| Formula | Space group | Case | experiment | Theory | Remark | Result |
|---|---|---|---|---|---|---|
| Na$_{5}$Co$_{2}$Al$_{3}$O$_{10}$ | C2/m | - | - | HSE06 hybrid DFT | - | computed band-gap energy 4.53 eV |
| TlPb$_{2}$BiTe$_{4}$ | Cmmm | - | - | r²SCAN, of the electrons alone | - | optical birefringence 0.101; real part of the refractive index 4.895 |
| I | I4/mmm | NM calculation | I2 (orthorhombic, Cmce): density = 4.93 g/cm³ (293 K) | r²SCAN+D4 | - | calculated density 5.38 g cm⁻³; electronic DOS g(E$_{F}$) 0.479 per eV per atom |
| Ta$_{2}$O$_{3}$F$_{4}$ | P4/m | - | - | HSE06 hybrid DFT | - | computed band-gap energy 4.90 eV |
| LiPtSb | F-43m | - | - | r²SCAN+rVV10, for the best-conducting or the mean polarisation | above a zero of ε1 at 2.98 eV that is too damped to count | lowest plasmon energy (best-conducting or mean polarization) 15.41 eV |
| Mo6C2H | P-31m | - | - | r2SCAN meta-GGA | - | magnetic moment 0.00 Bohr magnetons per atom |
| NaAlSe$_{2}$ | I4/mcm | - | - | r2SCAN meta-GGA | - | calculated density 3.73 g cm⁻³; energy above the convex hull of competing phases 21 meV/atom; E$_{coh}$ per atom 3.64 eV per atom |
| NaPa3O8 | C2/m | gap: HSE06, wavelength: 589, thickness: 500 | - | r²SCAN+rVV10 | - | computed Kane energy E$_{P}$ of the lowest direct interband transition 0.09 eV |
| YPd$_{2}$Al | Fm-3m | - | - | r²SCAN, from the optical spectrum | - | ħω_p (Drude) 5.83 eV |
| HgGaSe | P3m1 | - | - | r2SCAN meta-GGA | - | volume 28.3 Å³/atom |
| berlinite (AlPO4) | P3121 | - | refractive index = 1.529 (berlinite, hexagonal, at 589 nm) | HSE06, on the structure from r²SCAN+rVV10, of the electrons alone, at long wavelengths | - | HSE06 refractive index 1.524; HSE06 birefringence 0.010 |
| Ba$_{6}$Ge | P-31m | - | - | r2SCAN meta-GGA | - | spectral width of the hyperbolic region 0.00 eV; C* 4; L* 74; CIELAB a* -1; colour coordinate b* 4; lowest of the three principal plasma energies 1.12 eV |
| K2PdH4 | I4/mmm | - | - | r²SCAN+rVV10 | - | calculated density 2.49 g cm⁻³; energy above the convex hull of competing phases -27 meV/atom; E$_{coh}$ per atom 2.58 eV per atom |
| ZrTaN3 | R3c | - | - | r2SCAN meta-GGA | - | formation energy from the elements -1.48 eV per atom |
| RaRu$_{2}$P$_{2}$ | I4/mmm | - | - | r2SCAN meta-GGA | - | calculated density 7.87 g cm⁻³; energy above the convex hull of competing phases -236 meV/atom; E$_{coh}$ per atom 5.18 eV per atom; electronic DOS g(E$_{F}$) 0.33 per eV per atom |
| Nb$_{2}$S$_{3}$Cl$_{4}$ | P1 | - | - | HSE06 hybrid DFT | - | computed smallest valence-to-conduction band separation at the same k-point 2.55 eV |
| DyOF | R-3m | - | - | r2SCAN meta-GGA | - | formation energy from the elements -4.25 eV per atom |
| RbAu | Fm-3m | - | - | HSE06 hybrid DFT | - | computed smallest valence-to-conduction band separation at the same k-point 2.64 eV |
| LiUO$_{2}$(BO$_{3}$) | P1 | - | - | r²SCAN+rVV10 | - | wavenumber of the softest optical phonon 149 cm⁻¹; ω$_{max}$(Γ) with LO–TO splitting 1445 cm⁻¹; total width Δω of the hyperbolic spectral ranges 592 cm⁻¹; frequency of the softest polar mode 181 cm⁻¹ |
| BaAg$_{2}$P$_{2}$ | I4/mmm | - | - | r2SCAN meta-GGA | - | volume 21.4 Å³/atom |
| BiTe | Fm-3m | - | volume = 33.85 Å³/atom (diffraction) | r2SCAN meta-GGA | - | volume 33.8 Å³/atom |
| Ac$_{4}$Ir$_{3}$ | I-43d | - | - | PBEsol, quasi-harmonic to first order | - | PBEsol coefficient of linear thermal expansion (CLTE) at 300 K, averaged over the three axes 12.5 ppm/K; average linear thermal expansion coefficient from 300 to 1000 K calculated with PBEsol 12.7 ppm/K; average Grüneisen parameter at 300 K (PBEsol) 1.80; (∂P/∂T)_V at 300 K from PBEsol 2.72 MPa/K |
| V$_{3}$O$_{6}$(PO$_{4}$) | P-4 | - | - | r²SCAN+rVV10 | - | magnetic moment 0.00 Bohr magnetons per atom |
| ScTcB2 | Amm2 | - | - | r2SCAN meta-GGA | - | volume 10.9 Å³/atom |
| RbErO$_{2}$ | R-3m | - | - | PBEsol, Reuss's bound at 300 K | - | bulk modulus in the Reuss approximation at 300 K calculated with the PBEsol functional 86 GPa |
| NaMg$_{2}$TcN$_{4}$ | Pmn2$_{1}$ | - | - | r²SCAN with independent particles and HSE06's gap | - | high-frequency dielectric constant ε$_{∞}$ in the independent-particle approximation 5.55; ν$_{d}$ 9.3; difference in optical absorption threshold between polarizations 0.04 eV; theoretical maximum solar cell efficiency for a film 500 nm thick 3.5 %; absorption coefficient at 589 nm 0.00 per μm |
| TlScSe2 | R-3m | temperature: 600, bands: hse06, carriers: electrons, doping: 19 | - | perturbation theory (r²SCAN) | - | high-frequency dielectric constant used as input to AMSET 9.0 |
| HgGaBSe4 | I-4 | - | - | r²SCAN+rVV10 | without LO-TO splitting | ω$_{max}$(Γ) 592 cm⁻¹ |
| ScMg$_{6}$In$_{3}$B$_{8}$ | P-6m2 | - | - | r2SCAN meta-GGA | - | volume 13.8 Å³/atom |
| La3Zn | Pm-3m | - | - | r²SCANh | - | calculated density 6.51 g cm⁻³ |
| TaOCl$_{2}$ | C2/m | - | - | HSE06 hybrid DFT | - | computed band-gap energy 1.82 eV |
| CaMgCd$_{4}$ | P6/mmm | - | - | r2SCAN meta-GGA | - | formation energy from the elements -0.23 eV per atom |